Computed values

Formula	Symmetry	Theory	Cell volume per atom [Å3/atom]	experiment
Br2 La2 Rh1	P-3m1, #164	r2SCAN+D4	31.4	-
Pd4 Si4 Zr3	Immm, #71	DFT (r2SCAN)	16.1	-
Mn1 Mo1 N2	P63/mmc, #194	DFT (r2SCAN)	10.0	-
Pd1 Rh7	Fm-3m, #225	DFT (r2SCAN)	13.9	-
Fe11 O12	P-1, #2	r2SCAN+U	10.3	-
delafossite AgScO2	R-3m, #166	DFT (r2SCAN)	13.8	-
Co1 Os3	Pmmm, #47	DFT (r2SCAN)	13.7	-
double perovskite Ca2InTaO6	-	hybrid DFT (HSE06)	12.5	-
LiIn	Fd-3m	DFT (r2SCAN)	19.9	volume 19.53 Å³/atom (diffraction)
CdI2-type HfS2	-	HSE06+D3	21.2	-
Lu1 O9 Ta3	P21/m, #11	r2SCAN+rVV10	12.0	-
La3HfPd12	P4/mmm	DFT (r2SCAN)	17.8	-
In3 Pd1 Sr2	P3m1, #156	DFT (r2SCAN)	29.0	-
In2 S5 Zn2	R3m, #160	r2SCAN+rVV10	21.8	volume 22.00 Å³/atom (diffraction)
CdSbS2Cl	Pnma	HSE06+D3	22.4	volume 23.80 Å³/atom (293 K, diffraction)
K2AlF5	P4/mmm	r2SCAN+rVV10	15.6	volume 16.45 Å³/atom (diffraction)
Al10 Re2 Th1	Cmcm, #63	DFT (r2SCAN)	16.8	-
Hf6 N1	P-31m, #162	DFT (r2SCAN)	19.6	-
tetragonal SrHfO3	I4/mcm	DFT (r2SCAN)	13.7	-
LaBe13	Fm-3c	DFT (r2SCAN)	10.1	-
Al3 C5 Zr3	P63/mmc, #194	DFT (PBEsol)	12.0	-
Ag1 Ga1 Mg1 Se3	Cm, #8	DFT (r2SCAN)	25.4	-
N4 Nb3 Ti1	Pm-3m, #221	DFT (r2SCAN)	10.5	-
As2 Pr3 S1	Immm, #71	DFT (r2SCAN)	27.1	-
Ca1 Cl1 H1 O1	P63mc, #186	HSE06+D3	15.4	-
Al9 Mn3 Sr1	C2/m, #12	DFT (r2SCAN)	16.6	-
Ce3 Ge1 Te2	C2/m, #12	DFT (r2SCAN)	32.3	-
Sn(SO4)2	C2/c	r2SCAN+rVV10	13.5	-
Pb2ZrTiO6	P4mm	DFT (r2SCAN)	13.8	-
LiAcBi	P4/nmm	r2SCAN+rVV10	29.6	-
CaF2-type NiSi2	-	DFT (r2SCAN)	13.0	volume 13.17 Å³/atom (diffraction)
Be1 Te2 Zn1	I-42d, #122	DFT (r2SCAN)	25.4	-